Computed values

## Ba2ScAlO5 (Imma)
SCAN0 results
calculated minimum direct band gap: 5.699 eV

## FeRu3Ga12 (Amm2), +2.4% biaxial strain in the (001) plane
evGW0@r2SCAN results
calculated minimum direct band gap: 0.407 eV

## BeCd2S4Zn (R3m, #160), ε_[11-20] = +1.2%, uniaxial
hybrid DFT (HSE06) results
calculated minimum direct band gap: 2.591 eV

## B5N4P (I-4, #82)
DFT (PBEsol) results
calculated minimum direct band gap: 3.523 eV

## half-Heusler TiIrSb (F-43m), -2.4% uniaxial strain along [110]
DFT (PBEsol) results
calculated minimum direct band gap: 1.608 eV
measured: unstrained TiIrSb (F-43m): smallest direct gap 2.4 eV (powder, diffuse reflectance)

## Na2ZnCl4 (Cmmm)
WC results
calculated minimum direct band gap: 4.532 eV

## C3Si2Ti (P3m1, #156)
HISS results
calculated minimum direct band gap: 2.162 eV

## TiS2 (C2/m)
hybrid DFT (HSE06) results
calculated minimum direct band gap: 0.908 eV

## GaAlAsSb (Pmm2), -0.5% biaxial strain in the (001) plane
hybrid DFT (HSE06) results
calculated minimum direct band gap: 1.018 eV

## monoclinic gallium oxide, ε_[010] = -1%, uniaxial
evGW0@r2SCAN results
calculated minimum direct band gap: 4.814 eV
measured: unstrained Ga2O3 (β, C2/m): smallest direct gap 4.9 eV (ARPES)

## IrKSe2 (P-3m1, #164)
PBEsol0 results
calculated minimum direct band gap: 2.830 eV
Voigt–Reuss–Hill shear modulus: 39.06 GPa
aggregate Young's modulus Y (VRH): 98.68 GPa
elastic tensor component C11: 151.9 GPa
elastic tensor component C12: 52.48 GPa
elastic tensor component C13: 36.13 GPa

## orthorhombic lanthanum scandate (Pnma, #62), under biaxial strain of +1.6% in the (001) plane
evGW0@PBEsol results
calculated minimum direct band gap: 7.108 eV
measured: unstrained LaScO3 (Pnma): band gap 6.0 eV (onset of optical conductivity)

## Ag3AlGa2O6 (C2/m, #12)
hybrid DFT (HSE06) results
calculated minimum direct band gap: 2.324 eV

## AuClS2 (C222_1, #20)
BEEF-vdW results
calculated minimum direct band gap: 1.242 eV

## HP1-silicon disulfide, P = 8 GPa
rVV10 results
calculated minimum direct band gap: 2.134 eV

## stannite Cu2HgSe4Sn, ε_[110] = +0.5%, uniaxial
hybrid DFT (HSE06) results
calculated minimum direct band gap: 0.308 eV
measured: unstrained Cu2HgSe4Sn (tetragonal, I-42m): band gap 0.17 eV

## BKO4Ti (I-4, #82)
TASK results
calculated minimum direct band gap: 5.018 eV

## Al3BN2P2 (Cm, #8)
optB88-vdW results
calculated minimum direct band gap: 0.547 eV

## Au2F8LiNa (C2/m, #12), under biaxial strain of +1.2% in the (001) plane
DFT (PBEsol) results
calculated minimum direct band gap: 2.214 eV

## ScGaN2 (R-3m), at 2.5 GPa
GLLB-SC results
calculated minimum direct band gap: 4.216 eV

## S3Se3Sn2Zr (P3m1, #156), under biaxial strain of -0.5% in the (0001) plane
HSE06+D3(BJ) results
calculated minimum direct band gap: 1.450 eV
energy difference ΔE with respect to the unstrained lattice: 0.579 meV per atom
mean biaxial stress (tension positive): -0.819 GPa

## AgH4NS4W (I-4, #82)
DD-PBE0+SOC results
calculated minimum direct band gap: 3.132 eV

## ordered Mg0.5Cd0.5O (R-3m, #166)
DFT (PBEsol) results
calculated minimum direct band gap: 1.808 eV

## F3K3MoO3 (R3, #146)
DFT-LDA results
calculated minimum direct band gap: 4.243 eV